GGA-PBEsol predicts that trigonal ordered Sc₀.₅Ga₀.₅N in P3m1 (ε_biax = +4.5% in the (11-20) plane) has a lowest optical phonon at the zone centre (negative if imaginary) of 135.3 cm⁻¹, a mean electronic relative permittivity of 6.799 and a long-wavelength refractive index (mean over directions) of 2.607. HSE06@PBE predicts that trigonal LaLuO₃ (lanthanum lutetium oxide) in P3m1 (ε_biax = +1.5% in the (0001) plane) has a calculated band gap of 6.0 eV. In experiments on LaLuO3 (Pnma), the optical gap is 5.6 eV (at an unstated temperature, on a single crystal). PET-OMAD-S (machine-learned potential) predicts that LiNaBr2 in P4/mmm (remark: without LO-TO splitting) has a top optical phonon of 319 cm-1. GGA-PBE predicts that Pt3SeS5 in P3m1 (remark: doubtful: the gap is so narrow that the bands may be crossed or inverted) has a calculated band gap of 0.1 eV. r2SCAN meta-GGA predicts that trigonal ordered Sc₀.₅Al₀.₅N in P3m1 has an energy of formation of -1.7 eV/atom. GGA-PBE gives hexagonal AuCuGa₂O₄ in P-6m2 (at 9 GPa) a calculated smallest direct gap of 1.688 eV. PBE+U gives monoclinic LiFeSb₂O₇ in C2 a volume of 13 Å³/atom. HSE06 hybrid DFT predicts that hexagonal ordered CdS₀.₅Se₀.₅ in P6₃mc has a calculated band gap of 1.8 eV. GGA-PBE gives trigonal NbMoN₂ in P3m1 (applied [1-100]–[0001] shear of +2.25%) a density of states within about 0.2 eV of the Fermi level of 0.337 states/eV per atom, an energy relative to the unstrained cell of 3.735 meV/atom and a shear stress of 5.043 GPa. GGA-PBEsol predicts that BaZnAsI in Pmm2 has a volume of 38 Å³/atom. GGA-PBEsol predicts that rhombohedral CoNi₃Si₄ in R3 (+2% strain along the [0001] axis, no transverse cell relaxation) has a mean distance to the nearest neighbour of 2.342 Å, a shortest distance from Co to its first shell of neighbours of 2.334 Å and a longest distance from Co to its first shell of neighbours of 2.424 Å. GGA-PBEsol gives a nanosheet of NbMo₂ReS₈ (ε_biax = +3% in plane) a mean distance to the nearest neighbour of 2.409 Å, a height between the outermost atoms of 3.125 Å, a shortest distance from Mo to its first shell of neighbours of 2.405 Å and a longest distance from Mo to its first shell of neighbours of 2.425 Å. GGA-PBE predicts that hexagonal PtMoTe₄ in P-6m2 has a density of states within about 0.2 eV of the Fermi level of 0.427 states/eV per atom. GGA-PBE gives trigonal SnSi₅ in P3m1 (at the lattice parameters of GeSi₅) a bulk modulus of 103 GPa. rVV10 predicts that trigonal Ti₃ReS₇Te in P3m1 has a volume of 20 Å³/atom. GGA-PBE gives a nanosheet of MoS₂ (moly disulfide) (ε_biax = +3.6% in plane) (remark: without LO-TO splitting) a top optical phonon of 440 cm-1. SevenNet-0 (machine-learned potential) predicts that trigonal ZrMoN₂ in P-3m1 (ε_biax = +0.5% in the (0001) plane) has an energy relative to the unstrained cell of 0.760 meV/atom and a mean in-plane stress, positive in tension of 2.195 GPa. CHGNet 0.3.0+D3(BJ) (machine-learned potential) gives CdZnSe2 in P3m1 a volume of 25 Å³/atom. GGA-PBEsol gives tetragonal Sc₂GaN₃ in I4/mmm an elastic Debye temperature of 785.4 K. GGA-PBEsol predicts that orthorhombic PbSiGe₆ in Amm2 ([010] axis strained uniaxially by +1.6%) (remark: doubtful: the k-mesh, or the interpolation on it, may be too coarse) has a density of states within about 0.2 eV of the Fermi level of 0.083 states/eV per atom. PBEsol+U predicts that rhombohedral Li₂ReMoO₆ in R-3 has a density of states within about 0.2 eV of the Fermi level of 0.436 states/eV per atom. GGA-PBE gives tetragonal Sr₂NiCoO₆ in P4/mmm (ε_biax = -1.2% in the (100) plane) a density of states within about 0.2 eV of the Fermi level of 0.843 states/eV per atom, a spin polarisation near the Fermi level of -77.85 %, a largest spin moment on one atom of 1.957 μB, an energy relative to the unstrained cell of 2.814 meV/atom and a mean in-plane stress, positive in tension of -3.340 GPa. r2SCAN meta-GGA predicts that dolomite-type SrB₂SnO₆ in R-3 has a volume of 12 Å³/atom. When SrB2SnO6 (R-3) is measured, the volume is 11.82 Å³/atom (diffraction). GGA-PBE predicts that Ba2SrTi3O9 in Pmm2 has a longest distance from Ba to its first shell of neighbours of 2.978 Å.